Computed values

ZnO (F-43m) by Tersoff (force field) => average volume per atom 11.8 Å^3/atom; vs experiment: ZnO (P63mc): volume 11.90 Å³/atom (293 K, diffraction)
ZnH2O2 (P-3m1) by r2SCAN+D3(BJ) => average volume per atom 7.9 Å^3/atom; vs experiment: ZnH2O2 (P212121): volume 10.65 Å³/atom (5 K, diffraction)
CdAuSn (P63/mmc) by r2SCAN+rVV10 (remark: doubtful) => N(E) within ~0.2 eV of E_F 0.337 states/eV per atom
zinc-blende cadmium telluride by GW (G0W0 from PBE) => calculated minimum direct energy gap 1.389 eV; vs experiment: band gap 1.5 eV (zinc blende)